In2Ga4ScAlSe12 in P1
functional: GGA-PBEsol
theoretical density: 5.395 g/cm3
mean NN distance: 2.499 Å
unit-cell edge length a: 7.786 Å
unit-cell parameter b: 8.465 Å
lattice parameter c: 8.491 Å
average first-shell bond length around the Se site: 2.587 Å

Fe3Co3Ni2 intermetallic in Pmmm, 6 GPa
functional: MEAM (force field)
average volume per atom: 11.0 Å^3/atom

Ta in Im-3m
functional: PW91
DOS near E_F (about ±0.2 eV): 1.363 states/eV per atom
mean Fermi speed: 5.856 10⁵ m/s
G_H: 62.33 GPa
Young's modulus (Voigt–Reuss–Hill average): 169.0 GPa
elastic stiffness c11: 264.5 GPa
elastic stiffness c12: 161.4 GPa
observed: shear modulus 69 GPa (0 K), Young's modulus 188 GPa (bcc), C11 267 GPa (single crystal, 300 K), C12 157.4 GPa (single crystal, 300 K, adiabatic)

TiAl in Pnma
functional: PW91
average volume per atom: 16.3 Å^3/atom

ordered W0.5Mo0.5Te2, atomically thin sheet, +1.5% in-plane uniaxial strain perpendicular to the shortest lattice vector, other dimensions fixed
functional: HSE06@PBE
ionization potential: 4.90 eV

wurtzite InSb in P63mc, (11-20)-plane biaxial strain: +3.6%, cell clamped out of plane
functional: PET-OMAD-S+D3(BJ) (machine-learned potential)
remark: without LO-TO splitting
highest optical phonon frequency at Γ: 166 cm-1
observed: unstrained InSb (zinc blende, F-43m): highest zone-centre phonon 180 cm⁻¹ (Raman spectroscopy)

ZrTa2Si6 in C222
functional: GGA-PBEsol
theoretical bandgap: 0.00 eV

sodium bismuth oxide (NaBiO3) in R3c
functional: rSCAN
remark: doubtful: it includes the strain energy of another functional's geometry
ΔH_f: -1.28 eV atom⁻¹